DFT results

TaFe2 [#194] / B3LYP / Ta spin moment 0.42 μB / Fe spin moment 2.88 μB
Ca10Ge16B6O51 [#32] / PBE+D3 / formation energy from the elements -2.29 eV atom⁻¹
alpha-NiS [#194] / revTPSS / average volume per atom 13.4 Å³ per atom [experiment: volume 13.71 Å³/atom (300 K, diffraction)]
skutterudite CeRu4P12 / PBEsol / Ce spin moment 0.00 μB